Compound, Space group, Case, Method, Remark, Calculated band gap [eV], measured
ZrSn4Ge5, R3m, -, r²SCAN, -, 0.00, -
Ge7Si, P3m1, -, r²SCAN+rVV10, -, 0.34, -
Ga4P3As, Amm2, at 6 GPa, r²SCAN, -, 1.53, "GaP0.75As0.25 (alloy, F-43m): band gap = 2.12 eV (300 K, indirect, single-crystal epitaxial film, optical measurement)"
Be4TeO7, F-43m, "-1.5% biaxial strain in the (111) plane, other dimensions held", HSE06@PBE, -, 3.54, -
Ge4SSe2Te, Pm, +1.5% uniaxial strain along [100], GW (G0W0 from PBE), -, 0.97, -
VCl3, R-3, -, rVV10, not the ground state, 0.00, "VCl3 (R-3): band gap = 2.08 eV (film, 1 layer, 4.3 K, scanning tunnelling spectroscopy)"
Pb3Ge5, P3m1, -, PBE, -, 0.00, -
GeSi2, Cm, at 2 GPa, HSE06, -, 0.95, -
YTi2Si2Sb, P4mm, at 2 GPa, LDA, -, 0.00, -
SrCaGa2H2F8, I4/mmm, -, PBE, -, 4.61, -
InGa2AlO6, Cm, +1% uniaxial strain along [010], HSE06@PBE, -, 3.97, -
CuPtAsS2, Cmc21, "+2.4% uniaxial strain along [010], other dimensions held", r²SCAN, -, 0.00, -
BiSbS3, -, 2D sheet, HSE06, -, 1.37, -
clausthalite (PbSe), -, -, PBEsol, -, 0.34, band gap = 0.27 eV (halite)
bulk Janus 3R-MoSSe, -, +3% uniaxial strain along [11-20], HSE06@PBE, -, 1.08, "MoSSe (P3m1): band gap = 1.96 eV (film, 1 layer, 13 K, scanning tunnelling spectroscopy)"
perovskite-type Mn4C, Pm-3m, -2% biaxial strain in the (111) plane, TPSS, doubtful, 0.00, -
MgPbSe2, P3m1, -, PBEsol, -, 0.92, -
Ge2BiGaTe5, P3m1, +3% uniaxial strain along [1-100], r²SCAN+rVV10, -, 0.00, -
W4SSe7, P3m1, +2.4% biaxial strain in the (0001) plane, PBE0@PBE, "doubtful: the step to a band edge, which was taken from another method's bands, may not hold here", 1.59, -
AlB2P2As, Imm2, -, vdW-DF-cx, -, 0.17, -
wurtzite AlAs, -, -3% biaxial strain in the (0001) plane, GW (G0W0 from LDA), -, 1.91, unstrained AlAs (F-43m): band gap = 2.17 eV (298 K)
HgCdTe2, P-4m2, -, HSE06, -, 0.57, -
Ga2NAs, R3m, on the lattice of Ga2NP, PBEsol, -, 0.00, -
Ag2AlInTe4, I-4, "+1.6% biaxial strain in the (001) plane, other dimensions held", PBE, -, 0.44, -
HFeO2, P-1, at 6 GPa, r²SCANh, -, 2.51, -
PdCoSbAs, Pmm2, -1.2% biaxial strain in the (001) plane, LAK, -, 0.00, -
SiSn, P3m1, -, LDA, doubtful: the gap is so narrow that the bands may be crossed or inverted, 0.09, -
Ga4TeSe2S, P3m1, -, r²SCAN+D4, -, 0.99, -
CdMgCl4, -, "2D sheet, on the lattice of MgZnCl4", PBEsol, -, 4.36, -
MoW3Se8, Pmm2, -, rev-vdW-DF2, -, 0.88, -
AlBiO3, R3m, +3% biaxial strain in the (0001) plane, PBE+D3(BJ), -, 2.47, -
InGaSe2, R3m, +4.5% uniaxial strain along [1-100], PBE0@PBE, doubtful: a single step from semilocal orbitals may not be sound here, 1.01, -